Computed values

We ran DFT-PBEsol on ordered Cd$_{0.5}$Zn$_{0.5}$Te (R3m) (+4.5% shear strain between [1-100] and [0001]) and found that its theoretical lowest direct band-gap energy E$_{dir}$ is 0.671 eV.
We ran DFT (r2SCAN) on cesium tin bromide (I4/mcm) (on the lattice of CsPbBr3) and found that its theoretical lowest direct band-gap energy E$_{dir}$ is 0.932 eV.
When InGaTe2 (P3m1) is calculated with hybrid DFT (HSE06), the theoretical lowest direct band-gap energy E$_{dir}$ is 0.954 eV.
We ran RS-DDH on MgAl2O4 spinel (Fd-3m) (+2.4% uniaxial strain along [111], other dimensions held) and found that its theoretical lowest direct band-gap energy E$_{dir}$ is 8.440 eV.
We ran PBEsol+U on CsF$_{6}$LiNi (P312) (on the lattice of CsLiPdF6) (remark: doubtful: differences from other cells or methods may come from unequal k-meshes, smearings or other settings) and found that its theoretical lowest direct band-gap energy E$_{dir}$ is 2.484 eV.
When NaBiHf2O6 (Imm2) (+1% uniaxial strain along [001]) is calculated with hybrid DFT (HSE06), the theoretical lowest direct band-gap energy E$_{dir}$ is 4.684 eV, the strain energy is 0.613 meV/atom and the σ (uniaxial, tension positive) is 1.555 GPa.
We ran DD-r²SCANH on FInMoO$_{4}$ (C2/m) (-1.5% uniaxial strain along [001]) and found that its theoretical lowest direct band-gap energy E$_{dir}$ is 7.486 eV.
We ran DD-RSH-CAM on ordered Mg$_{0.6}$Zn$_{0.4}$Se$_{0.4}$Te$_{0.6}$ (R3m) (+1% biaxial strain in the (10-10) plane) and found that its theoretical lowest direct band-gap energy E$_{dir}$ is 2.304 eV.
We ran DSH on BrLi$_{10}$N$_{3}$ (P$\bar{6}$m2) (+1% biaxial strain in the (0001) plane) and found that its theoretical lowest direct band-gap energy E$_{dir}$ is 3.554 eV.
When Hf2CN4 (P-3m1) is calculated with hybrid DFT (HSE06), the theoretical lowest direct band-gap energy E$_{dir}$ is 3.860 eV.
When BiLiRb$_{2}$ (Cmcm) (+1% biaxial strain in the (001) plane) is calculated with DSH, the theoretical lowest direct band-gap energy E$_{dir}$ is 1.380 eV.
We ran DFT (r2SCAN) on Bi$_{3}$S$_{3}$SbTe$_{3}$ (Pm) and found that its theoretical lowest direct band-gap energy E$_{dir}$ is 0.646 eV.
We ran DFT (LDA) on ordered Mg$_{0.25}$Cd$_{0.5}$Zn$_{0.25}$O (Pmm2) and found that its theoretical lowest direct band-gap energy E$_{dir}$ is 0.371 eV.
We ran hybrid DFT (HSE06) on ordered In$_{0.5}$Al$_{0.5}$N (P3m1) (-0.5% biaxial strain in the (11-20) plane) and found that its theoretical lowest direct band-gap energy E$_{dir}$ is 2.123 eV. As measured, In0.5Al0.5N (alloy, wurtzite, P63mc) has an optical gap of 2.56 eV (film, sputtered on sapphire, degenerate n-type 10^20-10^21 cm-3, Burstein-Moss shifted).
We ran WC on Ba$_{2}$BrClF$_{2}$ (P4mm) and found that its theoretical lowest direct band-gap energy E$_{dir}$ is 5.016 eV.
We ran GW (G₀W₀@HSE06) on 4H-SiC (P63mc) (at 5 GPa) and found that its theoretical lowest direct band-gap energy E$_{dir}$ is 4.715 eV. Measurements on SiC (3C, F-43m) at ambient pressure find a smallest direct gap of 5.8 eV (X5v-X1c critical point transition, assigned with band calculation, reflectivity).
When ordered Mg$_{0.5}$Cd$_{0.5}$SnPAs (P1) is calculated with HSEsol, the theoretical lowest direct band-gap energy E$_{dir}$ is 1.259 eV.
We ran PBE0 on Be$_{4}$HgS$_{5}$ (I$\bar{4}$m2) and found that its theoretical lowest direct band-gap energy E$_{dir}$ is 3.856 eV.
We ran r²SCAN0 on ZrTe2S6 (C2/m) (-2% biaxial strain in the (001) plane) and found that its theoretical lowest direct band-gap energy E$_{dir}$ is 2.163 eV.
We ran sX-LDA on ordered Sn$_{0.5}$Ge$_{0.5}$S$_{2}$ (I$\bar{4}$) (+3% biaxial strain in the (100) plane) and found that its theoretical lowest direct band-gap energy E$_{dir}$ is 2.738 eV, its strain energy is 10.30 meV/atom and its mean in-plane normal stress in the tension-positive convention is 1.587 GPa.
When BaCaCdSb$_{2}$ (Cmc2$_{1}$) is calculated with GW (G₀W₀@r²SCAN), the theoretical lowest direct band-gap energy E$_{dir}$ is 1.201 eV.
We ran DD-r²SCANH on AgTe$_{2}$Y (P$\bar{3}$m1) and found that its theoretical lowest direct band-gap energy E$_{dir}$ is 1.915 eV.
We ran hybrid DFT (HSE06) on N$_{2}$OTaY (Pmc2$_{1}$) and found that its theoretical lowest direct band-gap energy E$_{dir}$ is 3.063 eV. As measured, N2OTaY (alloy, Pnma) has a band gap of 2.1 eV (diffuse reflectance).
When alpha-tin monosulfide (Pnma) is calculated with r²SCAN50, the theoretical lowest direct band-gap energy E$_{dir}$ is 3.654 eV. Experimentally, SnS (Pnma) has a smallest direct gap of 1.39 eV (alpha-SnS, orthorhombic Pnma, single crystal, 27 K, spectroscopic ellipsometry).